Calculated properties

Calculations on Ba3O9ReTm2 (P-3m1) with r²SCAN yield a Re-site m_spin magnitude (incl. SOC, excl. 4f moments) of 0.35 Bohr magnetons and a net spin magnetisation M_spin of the non-4f electrons with SOC of 0.77 μB per formula unit. Calculations on CoMg14NiO16 (P4/mmm) with r2SCAN+U yield an absolute value of eQV_zz/h at the cobalt nucleus of 109 MHz and a maximum cobalt nuclear quadrupole resonance (NQR) frequency of 23.4 MHz. With r²SCAN, we obtain for Ca2MgO6W (C2/m) a linear pressure coefficient of E_g of 12.0 meV/GPa, a calculated ∂E_g/∂(ln V) of -1.78 eV, a calculated dE_g^dir/d ln V of -1.78 eV and a bulk modulus of 148 GPa. With r2SCAN+rVV10, we obtain for CaGa2Sb2 (R-3m) a D(E_F) with spin-orbit interaction of 0.04 per eV per atom. Calculations on P4Pd4Ti3 (Pm) with r²SCAN yield a total solar absorptance of an opaque surface of 46 %, a VLT (10 nm film) of 21 %, a spectral width of the indefinite-permittivity range of 0.00 eV and an average interband dielectric loss factor ε″ over the 800–2500 nm band of 33. With r2SCAN+U shifted to the HSE06 gap, we obtain for Li5Ni3Ti2O10 (P-1) a zero-frequency electronic refractive index of 2.32, a high-frequency dielectric constant of 5.36, a refractive index at 589 nm of 3.06, a long-wavelength refractive-index anisotropy of 0.579, a refractive-index anisotropy at 589 nm of 1.923 and a photon energy hν at the 1 per micron onset of direct absorption of 2.02 eV. Calculations on BaO6Ru2 (P-31m) with r²SCAN yield a ΔE to next VB (same spin) of 0.56 eV. Calculations on CsNa2InBr6 (R3) with r2SCAN+rVV10 yield a Cs 5p PDOS per atom integrated over occupied states of 6.0, a VBM-referenced center of mass of the occupied Cs 5p partial DOS of -6.48 eV, an In 5s PDOS per atom integrated over occupied states of 0.9, a VBM-referenced center of mass of the occupied In 5s partial DOS of -5.17 eV, an In 5p PDOS per atom integrated over occupied states of 1.5 and a Br 4p PDOS per atom integrated over occupied states of 5.5. With r²SCAN, we obtain for ordered PtGe0.75Si0.25 (Pm) a D(E_F) with spin-orbit interaction of 0.24 per eV per atom. With r²SCAN, we obtain for AlNiZn2 (P6_3/mmc) a mean Bader basin volume V_Bader of Ni of 18.0 Å^3, a mean Bader basin volume V_Bader of Zn of 13.9 Å^3 and a mean Bader basin volume V_Bader of Al of 8.5 Å^3. With r²SCAN, we obtain for NiCu5 (Amm2) a formation energy of 0.0 eV/atom. With r2SCAN+rVV10, we obtain for C8H9FN6O (P-1) a conduction-band effective mass at 19° to the b direction of 1.8 m_0, an electron m* at 12° relative to [111] of 4.7 m_0 and an electron effective mass at 9° from the a axis of 26 m_0. Calculations on C16H16CdN6O8 (P-1) with r2SCAN+rVV10 yield a NN C–H separation of 1.08 Å, a NN O–N separation of 1.24 Å, a NN C–O separation of 1.25 Å, a NN C–N separation of 1.33 Å, a C–C nearest-neighbor distance of 1.38 Å and a NN Cd–O separation of 2.30 Å. Calculations on La2YIr2 (P4/mbm) with r²SCAN yield an incompressibility of 79 GPa. With r2SCAN+rVV10, we obtain for BaGaRh (P4/nmm) an avg. Bader charge (Ba) of 1.11 e, an avg. Bader charge (Rh) of -0.81 e and an avg. Bader charge (Ga) of -0.31 e. With r²SCAN, we obtain for Zr2FeCo3 (R-3m) a site-resolved magnetic moment (Zr) of -0.42 Bohr magnetons, a site-resolved magnetic moment (Fe) of 2.63 Bohr magnetons and a site-resolved magnetic moment (Co) of 1.47 Bohr magnetons. As measured, B22H2Li2O43Sr8 (P-1) has a volume of 10.34 Å³/atom (293 K, diffraction). Calculations on B22H2Li2O43Sr8 (P-1) with r²SCAN yield a mean atomic volume of 10 Å^3/atom. Calculations on MnSbTe (P3m1) with r2SCAN+rVV10 yield a N(E_F) of 0.42 per eV per atom. With HSE, we obtain for BaCl6LiV (P312) a calculated band gap E_g of 2.9 eV. With r²SCAN, we obtain for CoGaMn2N (C2/m) a Ga 4p PDOS per atom integrated over occupied states of 2.7, a band center ε_4p − E_F of occupied Ga states of -3.39 eV, a N 2p PDOS per atom integrated over occupied states of 4.3 and a band center ε_2p − E_F of occupied N states of -6.37 eV. Calculations on MnPd6Zr (P4/mmm) with r²SCAN yield an absolute value of eQV_zz/h at the manganese nucleus of 2.22 MHz and a maximum manganese nuclear quadrupole resonance (NQR) frequency of 0.666 MHz. With r²SCAN, we obtain for MnNi6Ta (P4/mmm) an elastic constant C11 of 365 GPa, an elastic constant C12 of 92.6 GPa, an elastic constant C13 of 170 GPa, an elastic constant C33 of 300 GPa, an elastic constant C44 of 140 GPa and an elastic constant C66 of 63.7 GPa. Calculations on CuHfInIr (F-43m) with r²SCAN yield a N(E_F) of 0.54 per eV per atom. Calculations on Mo2OsB2 (Pnnm) with r²SCAN yield an interband contribution to ε_2 at 0.5 eV of 102, an interband contribution to ε_2 at 0.75 eV of 82, an interband contribution to ε_2 at 1 eV of 59, an interband contribution to ε_2 at 1.25 eV of 46, an interband contribution to ε_2 at 1.5 eV of 36 and an interband contribution to ε_2 at 2 eV of 29. Calculations on Cl8Cs6V (Fm-3m) with r2SCAN+U+rVV10 yield a formation energy of -2.1 eV/atom. Calculations on C12H11N3O7 (P-1) with r2SCAN+rVV10 yield an electron effective mass for density of states calculations of 8.5 m_0, an effective density of states in the conduction band at 300 K of 6.2e+20 cm⁻³, an energy difference between the first and second conduction bands of 0.06 eV, a hole effective mass m_h* of 16 m_0, a DOS effective mass m*_DOS (holes) of 8.4 m_0 and an effective density of states at the valence band edge at 300 K of 6.1e+20 cm⁻³. Calculations on Al2As4Sr3 (Pnnm) with r2SCAN+rVV10 yield an electron effective mass m* of 0.34 m_0. With r²SCAN, we obtain for Co2LaSn2 (P4/nmm) a magnetic moment per atom of 0.0 μB/atom. Calculations on Ca2Ni4Ge3As (P4mm) with r²SCAN yield an interband contribution to ε_2 at 0.5 eV of 45, an interband contribution to ε_2 at 0.75 eV of 26, an interband contribution to ε_2 at 1 eV of 15, an interband contribution to ε_2 at 1.25 eV of 12, an interband contribution to ε_2 at 1.5 eV of 10 and an interband contribution to ε_2 at 2 eV of 8.6. With r2SCAN+rVV10, we obtain for Ag2Cs2NpSe4 (C2/m) a V_zz at the Cs nucleus of -6.74 ×10²¹ V/m², an EFG asymmetry (Cs) of 0.17, an absolute value of eQV_zz/h at the cesium nucleus of 0.559 MHz, a maximum cesium nuclear quadrupole resonance (NQR) frequency of 0.119 MHz, a V_zz at the Ag nucleus of -1.30 ×10²¹ V/m² and an EFG asymmetry (Ag) of 0.84. With r²SCAN, we obtain for CuLa2Zn2 (C2/m) a formation energy of -0.3 eV/atom. With r2SCAN+rVV10, we obtain for Cs2PdCrS4 (Fddd) an electron mass parallel to the c-axis of 4.5 m_0, an electron mass parallel to the a-axis of 5.5 m_0 and an effective mass of electrons along the crystallographic b axis of 6.5 m_0.